First-principles data

ZrTaGaC (P-3m1) (P-3m1 order with 17% unlike pairs) was studied in DFT (r2SCAN), where its density of electronic states g(E) within roughly 0.4 eV on either side of the Fermi level equals 0.326 states/eV per atom. In the lab, C18H10Cl2 (P-1) shows a = 3.861, b = 8.664, c = 19.686 Å (single crystal, 293 K, single-crystal X-ray diffraction, on the paper's own axes). C18H10Cl2 (No. 2) (pressurized to 2 GPa) was studied in r2SCAN+D3(BJ), where its a-axis lattice constant equals 3.558 Å, its lattice constant b equals 8.305 Å, its c-axis lattice parameter equals 19.03 Å, its theoretical density equals 1.778 g cm⁻³, its mean nearest-neighbor separation equals 1.206 Å and its shortest H nearest-neighbour distance equals 1.079 Å. As3 Cd1 Cs1 Mg3 (No. 25) was studied in r2SCAN+D3(BJ), where its CBM effective mass equals 0.35 m_0. Cu2BiSbS2Cl4 (Amm2) was studied in B3PW91, where its onset energy of strong light absorption (abs. coeff. 10/μm) equals 2.639 eV, its reflectance R at λ = 589 nm equals 23.58 %, its n(589 nm) equals 2.881, its absorption index k at 589 nm equals 0.130, its n(193 nm) equals 2.899 and its absorption index k at 193 nm equals 1.851. In experiments on As1 U1 (Fm-3m), the ordered moment is 2.25 μB (for U, low-temperature ordered state). As1 U1 (No. 194) was studied in WC, where its density of electronic states g(E) within roughly 0.2 eV on either side of the Fermi level equals 3.111 states/eV per atom, its Fermi-surface average of v_F equals 0.726 10⁵ m/s, its spin polarization ratio near the Fermi energy equals 88.66 % and its largest atomic spin magnetic moment equals 2.194 Bohr magnetons. Au2 Hf1 (No. 139) (pressurized to 9 GPa) was studied in WC, where its cell volume per atom equals 17.4 Å3/atom. Bi2 Ge3 Te6 (No. 160) (+1.5% strain along [11-20], no Poisson relaxation) was studied in hybrid DFT (HSE06), where its density of electronic states g(E) within roughly 0.4 eV on either side of the Fermi level equals 0.161 states/eV per atom. MgCd2Zn2O5 (C2221) was studied in PBEsol+D3(BJ) (remark: doubtful: it includes the strain energy of another functional's geometry), where its energy relative to the I-4m2 ordering equals -3.342 meV per atom. Within DFT (r2SCAN), In4 Li1 Y5 (No. 123) (pressurized to 2 GPa) is found to have a ΔV/V_0 of -3.384 %. Within DFT (r2SCAN), Ge1 Pb1 Te6 (No. 123) (+2.4% equibiaxial strain in (110)) (remark: doubtful) is found to have a strain energy E_s of 5.349 meV per atom. NbMoCo10 (R-3) was studied in BEEF-vdW, where its cell volume per atom equals 11.8 Å3/atom. Co1 Hf1 Mn1 Pt1 (No. 47) (-0.5% equibiaxial strain in (001)) was studied in MACE-MPA-0 (machine-learned potential), where its cell volume per atom equals 14.7 Å3/atom.